{"compound": "BaO₅PdY₂", "space_group": "P4/mbm", "method": "HSE06", "calculated band gap [eV]": 3.91}
{"compound": "double perovskite O₆SbScSr₂", "space_group": "P2₁/c", "method": "HSE06", "calculated band gap [eV]": 5.78}
{"compound": "O₃Sn₂", "space_group": "R3̄", "method": "r²SCAN", "calculated band gap [eV]": 2.93}
{"compound": "AsInO₃", "space_group": "Pnma", "method": "HSEsol", "calculated band gap [eV]": 3.35}
{"compound": "CdMg₂S₄Zn", "space_group": "I4̄2m", "method": "r²SCAN+rVV10", "calculated band gap [eV]": 2.90}
{"compound": "ZrSnTe4", "space_group": "Cmc21", "method": "HSE06", "calculated band gap [eV]": 0.73}
{"compound": "O₄RuZn", "space_group": "P2/c", "method": "HSE06", "calculated band gap [eV]": 1.18}
{"compound": "Ga₄S₈Sn", "space_group": "R3m", "method": "HSEsol", "calculated band gap [eV]": 1.51}
{"compound": "ilmenite-type LiNbO3", "space_group": "R-3", "method": "HSE06+D3", "calculated band gap [eV]": 5.60, "measured": "LiNbO3 (R3c): optical gap = 3.8 eV (single crystal, approximate, absorption edge at 330 nm)"}
{"compound": "FeP₄Si₄", "space_group": "P1", "method": "HSE06", "calculated band gap [eV]": 1.85, "measured": "band gap = 1.18 eV (powder, diffuse reflectance)"}
{"compound": "In₂Se₃", "space_group": "P3̄m1", "method": "G0W0 with spin-orbit coupling", "calculated band gap [eV]": 0.79, "measured": "In2Se3 (alpha, 3R rhombohedral, R3m): band gap = 1.42 eV (single crystal, UV-vis absorption)"}
{"compound": "Br₅K₂Mn", "space_group": "Cmcm", "method": "r²SCAN+rVV10", "calculated band gap [eV]": 0.74}
{"compound": "Cd₂SeTe₃Zn₂", "space_group": "C2", "method": "HSEsol", "calculated band gap [eV]": 1.69}
{"compound": "GaTeY₂", "space_group": "R3̄m", "method": "HSE06", "calculated band gap [eV]": 0.00}
{"compound": "InO₁₉Ta₇", "space_group": "P6̄c2", "method": "HSE06", "calculated band gap [eV]": 3.70}
{"compound": "B₄Fe₂Mo", "space_group": "Immm", "method": "r²SCAN", "calculated band gap [eV]": 0.00}
{"compound": "Cl₂Tl", "space_group": "I4₁/a", "method": "HSEsol", "calculated band gap [eV]": 3.26}
{"compound": "P₂Se₆TlY", "space_group": "P2₁", "method": "HSE06", "calculated band gap [eV]": 2.23}
{"compound": "Mg4Nb2O9", "space_group": "P-3c1", "method": "an optimally tuned hybrid with spin-orbit coupling", "calculated band gap [eV]": 6.26}
{"compound": "zinc-blende CdSe", "space_group": "F-43m", "method": "an optimally tuned hybrid with spin-orbit coupling", "calculated band gap [eV]": 1.81, "measured": "band gap = 1.7 eV (zincblende, 300 K)"}
{"compound": "AuDyIn", "space_group": "P6̄2m", "method": "PBEsol", "remark": "4f levels left out", "calculated band gap [eV]": 0.00}
{"compound": "LiSe₂TlZn", "space_group": "P3m1", "method": "G0W0 with spin-orbit coupling", "calculated band gap [eV]": 1.87}
{"compound": "Sc4SeS5", "space_group": "Cm", "method": "r²SCAN", "calculated band gap [eV]": 1.15}
{"compound": "Bi₂FeTe₄", "space_group": "Pnma", "method": "HSE06", "calculated band gap [eV]": 1.10}
{"compound": "O₅SnTi₂", "space_group": "Pmmn", "method": "HSE06", "calculated band gap [eV]": 2.96}
{"compound": "NiS₃Y₄", "space_group": "P2/c", "method": "r²SCAN", "calculated band gap [eV]": 0.00}
{"compound": "MgCdTeS", "space_group": "P3m1", "method": "r²SCAN+rVV10", "calculated band gap [eV]": 1.34}
{"compound": "F₆OSr₄", "space_group": "P4₂/nmc", "method": "HSE06", "calculated band gap [eV]": 5.47}
{"compound": "CNAS (Al₃Ca₃NbO₁₄Si₂)", "method": "HSE06", "calculated band gap [eV]": 5.69}
{"compound": "Cs₂Hg₃I₈", "space_group": "Cm", "method": "HSE06", "calculated band gap [eV]": 2.61}
{"compound": "BeHg₃Se₄", "space_group": "I4̄2m", "method": "evGW0", "calculated band gap [eV]": 0.81}
{"compound": "RbRuF6", "space_group": "R-3m", "method": "HSE06", "calculated band gap [eV]": 3.93}